First-principles data

SrAlF5 in P2_1/c by r2SCAN+U ΔSCF, scaled to measurement → est. first 4f-to-5d transition energy of Ce(III) in absorption 4.67 eV
Ba2SrTeO6 in C2/m by r2SCAN+U ΔSCF, scaled to measurement → est. first 4f-to-5d transition energy of Ce(III) in absorption 3.29 eV
Na3GdI3Br3 in R3 by r2SCAN+U ΔSCF, scaled to measurement → est. first 4f-to-5d transition energy of Ce(III) in absorption 3.35 eV
beta-Lu2Si2O7 by PBEsol ΔSCF, scaled to measurement → est. first 4f-to-5d transition energy of Ce(III) in absorption 3.54 eV
NaGdO2 in I4_1/amd by PBEsol ΔSCF, scaled to measurement → est. first 4f-to-5d transition energy of Ce(III) in absorption 3.10 eV
BaMgP2O7 in P2_1/c by r2SCAN+U ΔSCF, scaled to measurement → est. first 4f-to-5d transition energy of Ce(III) in absorption 4.46 eV
Ba3ZnO4 in Pnma by r2SCAN+U ΔSCF, scaled to measurement → est. first 4f-to-5d transition energy of Ce(III) in absorption 2.89 eV
La2Mg2GeO7 in P-42_1m by r2SCAN+U ΔSCF, scaled to measurement → est. first 4f-to-5d transition energy of Ce(III) in absorption 3.34 eV
Rb2LiYI6 in Fm-3m by r2SCAN+U ΔSCF, scaled to measurement → est. first 4f-to-5d transition energy of Ce(III) in absorption 3.16 eV
Gd2Si2O7 in P-1 by r2SCAN+U ΔSCF, scaled to measurement → est. first 4f-to-5d transition energy of Ce(III) in absorption 3.64 eV
BaMg2Ga2N4 in Cm by r2SCAN+U ΔSCF, scaled to measurement → est. first 4f-to-5d transition energy of Ce(III) in absorption 2.35 eV
BaGa2SiSe6 in P1 by PBEsol ΔSCF, scaled to measurement → est. first 4f-to-5d transition energy of Ce(III) in absorption 3.53 eV
Y2ZnS4 in Pnma by r2SCAN+U ΔSCF, scaled to measurement → est. first 4f-to-5d transition energy of Ce(III) in absorption 2.56 eV
Sr2Ga2O5 in Pbca by r2SCAN+U ΔSCF, scaled to measurement → est. first 4f-to-5d transition energy of Ce(III) in absorption 3.16 eV
Gd2SiO5 in P21/c by r2SCAN+U ΔSCF, scaled to measurement → est. first 4f-to-5d transition energy of Ce(III) in absorption 3.33 eV
CaAl2O4 in P21/m by PBEsol ΔSCF, scaled to measurement → est. first 4f-to-5d transition energy of Ce(III) in absorption 3.20 eV
olivine-type Ca2SiSe4 by r2SCAN+U ΔSCF, scaled to measurement → est. first 4f-to-5d transition energy of Ce(III) in absorption 2.54 eV
C5A3 (Ca5Al6O14) by r2SCAN+U ΔSCF, scaled to measurement → est. first 4f-to-5d transition energy of Ce(III) in absorption 3.53 eV
Cs3Sr2H7 in I4/mmm by r2SCAN+U ΔSCF, scaled to measurement → est. first 4f-to-5d transition energy of Ce(III) in absorption 2.38 eV
Ca3MgTe4 in Cmmm by r2SCAN+U ΔSCF, scaled to measurement → est. first 4f-to-5d transition energy of Ce(III) in absorption 2.50 eV
elpasolite Cs2LiYCl6 in Fm-3m by r2SCAN+U ΔSCF, scaled to measurement → est. first 4f-to-5d transition energy of Ce(III) in absorption 3.60 eV
Lu2Zr2O7 in C2/m by PBEsol ΔSCF, scaled to measurement → est. first 4f-to-5d transition energy of Ce(III) in absorption 3.34 eV